Calculated properties

With revTPSS, we obtain for hexagonal close-packed La (biaxial ε_∥ = -1.5%, (10-10) plane) (remark: doubtful) a mean Fermi velocity of 3.028 10⁵ m/s. With AM05, we obtain for VNbC (P3m1) (on the lattice of TaNbC) (remark: doubtful) a mean Fermi velocity of 2.071 10⁵ m/s. With DFT-PBE, we obtain for NaTl-type GaLi (biaxial ε_∥ = -3%, (001) plane) a mean Fermi velocity of 6.208 10⁵ m/s, an energy relative to the unstrained cell of 5.048 meV/atom and a mean in-plane stress, positive in tension of -2.027 GPa. With DFT-PBE, we obtain for Ag (Im-3m) a mean Fermi velocity of 13.61 10⁵ m/s and an energy relative to the fcc structure of 33.54 meV/atom. Calculations on L12 InAg3 (biaxial ε_∥ = -1%, (001) plane) with PBEsol+D3(BJ) yield a mean Fermi velocity of 12.32 10⁵ m/s. Calculations on B2 BePd (Pm-3m) with DFT (LDA) (remark: doubtful) yield a mean Fermi velocity of 6.075 10⁵ m/s. With DFT-PBEsol, we obtain for Pb3La (Pm-3m, cubic) (at a pressure of 2 GPa) (remark: doubtful) a mean Fermi velocity of 5.360 10⁵ m/s. With DFT-PBE, we obtain for TiS (P-6m2) a mean Fermi velocity of 2.261 10⁵ m/s. Calculations on Cu2AgNi (I4/mmm, tetragonal) with DFT-PBEsol yield a mean Fermi velocity of 5.715 10⁵ m/s, a shear modulus (Hill average) of 52.47 GPa, a Young's modulus (Hill average) of 142.4 GPa, an elastic constant C11 of 204.1 GPa, an elastic constant C12 of 142.3 GPa and an elastic constant C13 of 150.9 GPa. With DFT-PBEsol, we obtain for AlCuAg2 (I-4m2, tetragonal) (remark: doubtful) a mean Fermi velocity of 10.04 10⁵ m/s. With DFT-PBEsol, we obtain for AlCu2Ru (F-43m, cubic) a mean Fermi velocity of 5.148 10⁵ m/s, a shear modulus (Hill average) of 60.64 GPa, a Young's modulus (Hill average) of 164.6 GPa, an elastic constant C11 of 219.7 GPa, an elastic constant C12 of 178.7 GPa and an elastic constant C44 of 120.4 GPa. With MS2, we obtain for CsCl-type PdMg (Pm-3m, cubic) (remark: doubtful) a mean Fermi velocity of 5.924 10⁵ m/s. Calculations on V2C (P-3m1, trigonal) with WC (remark: doubtful) yield a mean Fermi velocity of 2.011 10⁵ m/s. With DFT-PBEsol, we obtain for D03 Mg3La (remark: doubtful) a mean Fermi velocity of 5.339 10⁵ m/s. Calculations on L12 Ni3Ge (Pm-3m) with DFT-PBE yield a mean Fermi velocity of 1.580 10⁵ m/s. With DFT-r2SCAN, we obtain for InAgAu2 (P3m1, trigonal) a mean Fermi velocity of 10.73 10⁵ m/s. Calculations on D022 Ga3Ta (using the TaAl3 cell parameters) with DFT-PBE (remark: doubtful) yield a mean Fermi velocity of 3.627 10⁵ m/s. With r²SCAN+D3(BJ), we obtain for fcc Ca (Fm-3m, cubic) (at a pressure of 3 GPa) a mean Fermi velocity of 3.836 10⁵ m/s. Calculations on TaMo3 (P4/mmm) with DFT-PBE yield a mean Fermi velocity of 6.567 10⁵ m/s. Calculations on Hf2CO (R3m, rhombohedral) with DFT-PBEsol (remark: doubtful) yield a mean Fermi velocity of 3.921 10⁵ m/s. Calculations on hcp Cd with RPBE+D3 yield a mean Fermi velocity of 11.83 10⁵ m/s. Calculations on Cu2NbTi (P-6m2, hexagonal) with DFT-r2SCAN (remark: doubtful) yield a mean Fermi velocity of 2.718 10⁵ m/s. Calculations on α-Ta2C (P-3m1, trigonal) with DFT-r2SCAN (remark: doubtful) yield a mean Fermi velocity of 4.537 10⁵ m/s. Calculations on cubic ReO3 (Pm-3m, cubic) with DFT-PBEsol yield a mean Fermi velocity of 8.729 10⁵ m/s, a Drude plasma energy (mean over directions) of 5.805 eV and a resistivity times mean free path, ρλ (mean over directions) of 13.04 10⁻¹⁶ Ω m². Measurements on it find a plasma energy of 5.5 eV.